When monoclinic CH₇N₇O₄ (Pc) (-2% (001) biaxial strain) is calculated with DFT (LDA), the computed smallest valence-to-conduction band gap at the same k-point is 2.100 eV.

When orthorhombic Zn₂Cd₂SSe₂Te (Amm2) is calculated with hybrid DFT (HSE06), the computed smallest valence-to-conduction band gap at the same k-point is 1.346 eV and the hole conductivity effective mass (directional harmonic mean) is 0.274 m_e.

When Zn2SSe (R3m) (at 4.5 GPa) is calculated with DFT (r2SCAN), the computed smallest valence-to-conduction band gap at the same k-point is 2.264 eV.

When cubic titanium disulfide is calculated with hybrid DFT (HSE06), the computed smallest valence-to-conduction band gap at the same k-point is 0.220 eV.

We ran hybrid DFT (HSE06) on rhombohedral Mg₂YSbO₆ (R3) and found that its computed smallest valence-to-conduction band gap at the same k-point is 5.568 eV and its hole conductivity effective mass (directional harmonic mean) is 3.348 m_e.

When hexagonal BaCuSb (P6₃/mmc) is calculated with hybrid DFT (HSE06), the computed smallest valence-to-conduction band gap at the same k-point is 0.640 eV.

We ran DFT (PBEsol) on tetragonal CuTaF₆ (P4₂/mcm) (in the NaTaF₆ lattice) and found that its computed smallest valence-to-conduction band gap at the same k-point is 1.421 eV.

We ran hybrid DFT (HSE06) on rhombohedral Cd₅Zn₂Se₂Te₅ (R3m) (+2.4% strain applied along the [0001] axis) and found that its computed smallest valence-to-conduction band gap at the same k-point is 0.934 eV.

When HCl (Pnma) (at 1.5 GPa) is calculated with HSE06+D3, the computed smallest valence-to-conduction band gap at the same k-point is 7.416 eV and the hole conductivity effective mass (directional harmonic mean) is 1.382 m_e.

When orthorhombic Sr₂In₂Se₅ (Ima2) is calculated with B1WC, the computed smallest valence-to-conduction band gap at the same k-point is 0.958 eV.

When rhombohedral Sr₂AuO₂I (R3̄m) is calculated with HSE03, the computed smallest valence-to-conduction band gap at the same k-point is 3.546 eV.

We ran hybrid DFT (HSE06) on monoclinic Zn₃Pb₅Se₄Te₄ (Cm) and found that its computed smallest valence-to-conduction band gap at the same k-point is 1.582 eV and its median optical transition energy E_med is 3.990 eV.

We ran HSE03 on trigonal CuGaOSe (P3m1) and found that its computed smallest valence-to-conduction band gap at the same k-point is 0.696 eV.

When C12H10Cl2CdN2O4 (P-1) is calculated with HSE06+D3, the computed smallest valence-to-conduction band gap at the same k-point is 3.877 eV.

We ran HSEsol on SiGe3 (P3m1) and found that its computed smallest valence-to-conduction band gap at the same k-point is 0.777 eV.

When brookite titanium dioxide (applied [001]–[100] shear of +5.4%) is calculated with DFT (r2SCAN), the computed smallest valence-to-conduction band gap at the same k-point is 2.685 eV. In the lab, unstrained TiO2 (brookite, Pbca) shows a band gap of 3.2 eV (direct).

We ran GW (G0W0@PBE) on Na3TaF8 (C2/c) (+1% biaxial strain in the (100) plane) and found that its computed smallest valence-to-conduction band gap at the same k-point is 9.078 eV.

When ScZn3AlO6 (R3m) (at 4.5 GPa) is calculated with GW (G0W0@r²SCAN), the computed smallest valence-to-conduction band gap at the same k-point is 4.259 eV.

When monoclinic CsUO₃Br (P2₁/m) is calculated with DFT (PBEsol), the computed smallest valence-to-conduction band gap at the same k-point is 1.828 eV.

We ran DFT (LDA) on C13H11Br2N2Sb (Cm) (+1% biaxial strain in the (001) plane) and found that its computed smallest valence-to-conduction band gap at the same k-point is 1.974 eV.

When monoclinic K₄Te₃Se (Pm) is calculated with TASK, the computed smallest valence-to-conduction band gap at the same k-point is 1.662 eV.

We ran sX-LDA on orthorhombic C₄H₄I₂ZnN₂ (Imma) (pressure: 3 GPa) and found that its computed smallest valence-to-conduction band gap at the same k-point is 2.212 eV.

We ran HSE06+D3(BJ) on monoclinic C₇H₁₀O₅ (P2₁) and found that its computed smallest valence-to-conduction band gap at the same k-point is 6.447 eV.

When monoclinic C₇H₃IN₄ (P2₁) is calculated with HSE06+D3(BJ), the computed smallest valence-to-conduction band gap at the same k-point is 3.636 eV and the hole conductivity effective mass (directional harmonic mean) is 1.757 m_e.

We ran HSE12s on YNbSe4 (I41/a) (at 6 GPa) and found that its computed smallest valence-to-conduction band gap at the same k-point is 0.974 eV.

When CsRhSe2 (R-3m) is calculated with DD-r²SCANH, the computed smallest valence-to-conduction band gap at the same k-point is 1.704 eV.

When CaPb3Ge2O8 (C2) (+1% uniaxial strain along [010]) is calculated with hybrid DFT (HSE06), the computed smallest valence-to-conduction band gap at the same k-point is 4.081 eV, the hole conductivity effective mass (directional harmonic mean) is 1.454 m_e, the strain energy is 0.431 meV/atom and the uniaxial stress (+ tensile, − compressive) is 0.868 GPa.

When tetradymite-type Bi2Te2Se (R-3m) (+1.5% uniaxial strain along [1-100]) is calculated with HSE06+D3, the computed smallest valence-to-conduction band gap at the same k-point is 0.563 eV, the strain energy is 1.397 meV/atom and the uniaxial stress (+ tensile, − compressive) is 0.917 GPa. In experiments on Bi2Te2Se (R-3m), the band gap is 0.3 eV (n-type).

When triclinic C₁₄H₄S₁₂ (P1̄) ((010) biaxial strain, ε_∥ = +2.4%, ε_⊥ = 0) is calculated with N12-SX, the computed smallest valence-to-conduction band gap at the same k-point is 2.181 eV.

We ran GW (G0W0@HSE06) on ilmenite-type lithium niobate (+1.5% strain applied along the [11̄00] axis) and found that its computed smallest valence-to-conduction band gap at the same k-point is 6.355 eV. In the lab, unstrained LiNbO3 (R3c) shows a smallest direct gap of 4.12 eV (optical absorption).

When Na4GaCl5 (C2/m) (+2% biaxial strain in the (001) plane, other dimensions held) is calculated with DFT (LDA), the computed smallest valence-to-conduction band gap at the same k-point is 3.843 eV.

We ran DD-r²SCANH on C10H10Cl4N2Pt (C2/m) and found that its computed smallest valence-to-conduction band gap at the same k-point is 3.198 eV.